First-principles data

According to GGA-PBEsol, Co2Cr2Nb3V (Pmm2, orthorhombic) has a cell volume per atom of 13.5 Å3/atom.
At the GGA-PBEsol level, Co5Y (P6/mmm, hexagonal) shows a cell volume per atom of 13.1 Å3/atom. As measured, Co5Y (P6/mmm) has a volume of 14.02 Å³/atom (diffraction).
According to revTPSS, BaPtSi3 (I4mm, tetragonal) (-1.5% biaxial strain in the (001) plane) has a cell volume per atom of 18.8 Å3/atom.
At the GGA-PBEsol level, Ru4Si6Y (I-42m, tetragonal) (-1.5% uniaxial strain along [110]) shows a cell volume per atom of 15.8 Å3/atom.